With PET-OMAD-S (machine-learned potential), we obtain for ordered Ge1.5Si1.5N4 (P3, no. 143) a volume per atom of 11.4 Å³/atom.

Calculations on ordered In0.75Ga0.25N (P-43m, no. 215) ((110) plane strained biaxially by +1.2%) with GFN1-xTB (tight binding) yield a volume per atom of 16.3 Å³/atom.

With PET-OMat-S (machine-learned potential), we obtain for MnNi2 (I4/mmm) a bulk elastic modulus of 132 GPa.

Calculations on PrYAl4 (F-43m, no. 216) with DFT-PBE yield a N(E) within ~0.2 eV of E_F of 1.712 states/eV per atom, a spin polarisation in the vicinity of the Fermi level of 61.31 % and a maximum local spin moment of 2.031 μ_B.

Calculations on Li2ZrMoO4 (P-6m2) (+1.5% biaxial strain in the (0001) plane) with rVV10 yield a N(E) within ~0.2 eV of E_F of 0.665 states/eV per atom.

With DFT-PBEsol, we obtain for ordered HgS0.5Se0.5 (R3m, no. 160) (at the lattice parameters of Cd2SSe) an average distance from each atom to its closest neighbor of 2.545 Å and a mean bond length between the Hg site and its 4 nearest neighbours of 2.575 Å.

When unstrained MnPS3 (monoclinic, C2/m) is measured, the optical gap is 3.0 eV. Calculations on MnPS3 (manganese phosphorus trisulfide) (C2/m, no. 12) ((001) plane strained biaxially by +3%) with rev-vdW-DF2 yield a calculated electronic band gap of 1.05 eV.

In experiments on unstrained PAsO4 (Pnma), the volume is 12.71 Å³/atom (diffraction). Calculations on PAsO4 (Pnma, no. 62) ((100) plane strained biaxially by -2%) with PET-MAD-S 1.6+D3(BJ) (machine-learned potential) yield a volume per atom of 12.2 Å³/atom.

Calculations on Ca2RuNbO6 (P4/mmm) (on the lattice of Sr2RuNbO6) with PW91 yield a N(E) within ~0.2 eV of E_F of 0.244 states/eV per atom, a spin polarisation in the vicinity of the Fermi level of -55.28 % and a maximum local spin moment of 0.860 μ_B.

With PW91, we obtain for Mg2CdZnO4 (P4mm, no. 99) ([110] axis strained uniaxially by +1.6%) a calculated electronic band gap of 0.80 eV.

Calculations on ZnTiCSe (R3m, no. 160) with SevenNet-l3i5 (machine-learned potential) yield a bulk elastic modulus of 46 GPa.

Calculations on ScNbN2Cl2 (P-6m2) with MACE-MPA-0 (machine-learned potential) yield a volume per atom of 18.0 Å³/atom.

Calculations on CdHgTe2 (R3m) with DFT-PBEsol yield a lattice parameter along the a axis of 4.604 Å, a unit-cell parameter c of 22.50 Å, a ρ of 6.853 g/cm³ and an average distance from each atom to its closest neighbor of 2.815 Å.

Calculations on a sheet of Ge2SbAlS5 (-0.8% biaxial strain in its plane) with RPBE (remark: doubtful) yield an EA of 4.01 eV.

With MS2, we obtain for Ba3P (P63/mcm) a N(E) within ~0.2 eV of E_F of 1.041 states/eV per atom.

With DFT-r2SCAN, we obtain for PtSTe (P-6m2, no. 187) a N(E) within ~0.2 eV of E_F of 0.532 states/eV per atom.

Calculations on Li4AgFeO4 (Aea2, no. 41) with PBE+U yield a lattice parameter along the a axis of 4.919 Å, a length of lattice vector b of 9.251 Å and a unit-cell parameter c of 9.736 Å.

Experimentally, unstrained Tl2SiF6 (Fm-3m) has a density of 5.72 g/cm³. Experimentally, unstrained Tl2SiF6 (J1_1 (K2PtCl6 type), Fm-3m) has a = 8.6 Å (diffraction). Calculations on Tl2SiF6 (Fm-3m) (-1% biaxial strain in the (111) plane) with DFT-PBEsol yield a lattice parameter along the a axis of 8.391 Å, a ρ of 6.195 g/cm³, an average distance from each atom to its closest neighbor of 1.986 Å, a d_min(F–first shell) of 1.705 Å, a longest F bond length in the first coordination shell of 1.705 Å and an ε_zz (z normal to the (111) plane) of 1.312 %.

In the lab, unstrained FeP2 (C18, Pnnm) shows a band gap of 0.4 eV. Calculations on marcasite-type FeP2 (Pnnm) (+3% biaxial strain in the (001) plane) with DFT (LDA) yield a calculated electronic band gap of 0.21 eV.

Calculations on Ga3AlP3As (Cm, no. 8) ((001) plane strained biaxially by -1.5%) with GFN1-xTB (tight binding) yield a volume per atom of 22.0 Å³/atom.

With rVV10, we obtain for WSeTe (Cm) (+0.8% biaxial strain in the (001) plane) an effective mass of electrons of 0.60 m_e.

With SevenNet-l3i5 (machine-learned potential), we obtain for MnFePdNi (Pmmm) (remark: without LO-TO splitting) a top zone-centre optical mode of 223 cm-1.

Experimentally, BaO (Fm-3m) has a shear modulus of 36.79 GPa (rock salt, 296 K, adiabatic, Hill average of single-crystal constants, ultrasonic pulse), a C11 of 125.7 GPa (single crystal, 293 K, ultrasonic), a C12 of 50 GPa and a C44 of 34 GPa (single crystal, single-crystal ultrasonics). Calculations on rock-salt BaO (Fm-3m) with DFT-PBE yield a VRH shear modulus G of 35.39 GPa, a VRH Young's modulus of 90.77 GPa, an elastic modulus C11 of 116.4 GPa, an elastic modulus C12 of 46.05 GPa and an elastic modulus C44 of 35.54 GPa.

Calculations on TlAlH4 (P4/mmm, no. 123) with SevenNet-l3i5 (machine-learned potential) yield a lowest Γ-point phonon frequency excluding acoustic modes (imaginary reported as negative) of 49.87 cm-1.

Experiment gives HfO2 (phase not stated) a band gap of 5.6 eV (approximate, gate dielectric). Calculations on HfO2 (hafnium oxide) (P-3m1, no. 164) (shear strain of +3.6% between the [11-20] and [0001] directions) with GW (G0W0 from PBE) yield a calculated electronic band gap of 6.34 eV.

When MgSiN2 (Pna21) is measured, the smallest direct gap is 6.35 eV (film, optical transmittance). Calculations on orthorhombic magnesium silicon nitride (Pna21, no. 33) ((010) plane strained biaxially by +2.4%) with PBE0@PBE yield a calculated minimum direct energy gap of 6.263 eV.

With HSE06@PBE, we obtain for GeAs2CSe5 (P3m1, no. 156) (remark: doubtful: the step to a band edge, which was taken from another method's bands, may not hold here) a calculated electronic band gap of 0.35 eV.

Calculations on CuGaSSe (P-6m2, no. 187) with PBE+D3(BJ) yield a N(E) within ~0.2 eV of E_F of 0.416 states/eV per atom.

Experiment gives unstrained K2PtC2 (P-3m1) a = 5.094, c = 5.227 Å (4 K, neutron powder diffraction). With DFT-PBEsol, we obtain for K2PtC2 (P-3m1, no. 164) ((11-20) plane strained biaxially by +4.5%) a lattice parameter along the a axis of 5.215 Å, a unit-cell parameter c of 5.415 Å, a ρ of 4.029 g/cm³, an average distance from each atom to its closest neighbor of 2.123 Å, a d_min(Pt–first shell) of 2.062 Å and a longest Pt bond length in the first coordination shell of 2.062 Å.

When unstrained BN (F-43m) is measured, the volume is 5.91 Å³/atom (diffraction). Calculations on BN (Fmm2) (-2.4% biaxial strain in the (010) plane) with DFT (LDA) yield a volume per atom of 8.1 Å³/atom.

When Ag (Fm-3m) is measured, the shear modulus is 30.3 GPa (fcc), the Young's modulus is 80 GPa (fcc), the C11 is 124 GPa (single crystal, 300 K), the C12 is 93.4 GPa (fcc, 298 K), the C44 is 46.1 GPa (single crystal) and the Poisson's ratio is 0.37 (fcc). With MACE-MPA-0 (machine-learned potential), we obtain for Ag (Fm-3m) a VRH shear modulus G of 26.23 GPa, a VRH Young's modulus of 71.15 GPa, an elastic modulus C11 of 100.3 GPa, an elastic modulus C12 of 73.51 GPa, an elastic modulus C44 of 40.98 GPa and a ν_VRH of 0.356.

Calculations on La2ScAlO6 (P21/c, no. 14) with MACE-MPA-0 (machine-learned potential) yield an E_f of -3.56 eV per atom.